First-principles data

With WC, we obtain for Mg2Au3Ag4 (C2/m, #12) (10 GPa) a theoretical E_gap of 0.0 eV. With GGA-PBEsol, we obtain for Ga2Al3P5 (Cm, #8) a formation enthalpy of -0.5 eV atom⁻¹. With PET-OMAD-S (machine-learned potential), we obtain for In3AlAs2Sb2 (P3m1, #156) a C44 of 19.90 GPa, a ν_VRH of 0.306, a Vickers hardness (empirical model) of 3.257 GPa, an aggregate compressional wave velocity VP of 3.809 km/s, a S-wave velocity of the polycrystalline material of 2.014 km/s and a ΘD (elastic) of 216.1 K. Calculations on Hf2CuCo3 (P63/mmc, #194) with DFT-LDA (remark: doubtful) yield a volume of 13 Å3/atom. Calculations on CrTi2HfN4 (Cmmm, #65) with WC yield a magnetization M of 0.1 μB per atom. Calculations on cubic perovskite BaMoO3 with r²SCAN+rVV10 yield a formation enthalpy of -2.7 eV atom⁻¹. Experimentally, it has a formation enthalpy of -1228 kJ/mol, or -2.546 eV/atom (cubic perovskite, powder, 298.15 K, oxygen bomb calorimetry). With PET-MAD-S 1.6 (machine-learned potential), we obtain for ZnPtAg3 (Cm, #8) (remark: without LO-TO splitting) a highest Γ-point phonon frequency of 178 cm⁻¹. With HSE06 hybrid DFT, we obtain for PtCo4Ni3 (Pmm2, #25) (under biaxial strain of -1% in the (010) plane) (remark: doubtful: the cells may be in different spin or electronic states, so their differences needn't come from the stated change) a magnetization M of 1.3 μB per atom.